First-principles data

1. M'-YTaO4 (P2/c): PBE (remark: doubtful: it includes the strain energy of another functional's geometry) E_form -3.26 eV/atom; vs measured: formation enthalpy -2067 kJ/mol (M' monoclinic, powder, 298 K, oxide melt solution calorimetry with literature oxide enthalpies)
2. WMo2 (Fmmm): PET-OMAD-S (machine-learned potential) E_form 0.00 eV/atom
3. WMo2Si6 (C222): PBE (remark: doubtful: it includes the strain energy of another functional's geometry) E_form -0.41 eV/atom
4. tin tungsten oxide (SnW3O8) (Immm): LDA (remark: doubtful: it includes the strain energy of another functional's geometry) E_form -2.13 eV/atom